Simulation summary

We ran SevenNet-0 (machine-learned potential) on GePbCSn (Pmm2) (remark: doubtful: it relaxed to a cell whose proportions differ from the given one's by over 8%) and found that its mean atomic volume is 24.2 Å^3/atom. We ran PBE on ordered Sc₀.₅In₀.₅N (P1̄) and found that its mean atomic volume is 12.3 Å^3/atom. When Mg₂TiSiO₆ (R3) ((101̄0) plane strained biaxially by +0.8%) is calculated with PBE, the mean atomic volume is 9.8 Å^3/atom. When Ga₄NPAs₂ (I4̄) is calculated with PET-OMAD-S (machine-learned potential), the mean atomic volume is 18.6 Å^3/atom. When Cd₆S₅Se (P3m1) is calculated with PBEsol, the mean atomic volume is 25.3 Å^3/atom. When Si₆C₅Ge (Cm) is calculated with PET-OMAD-S (machine-learned potential), the mean atomic volume is 11.7 Å^3/atom. When FePtNi₆ (P4/mmm) is calculated with PBEsol, the mean atomic volume is 11.1 Å^3/atom. When tetragonal perovskite PbTiO₃ is calculated with PBEsol, the mean atomic volume is 12.6 Å^3/atom. As measured, it has a volume of 12.67 Å³/atom (158 K, diffraction).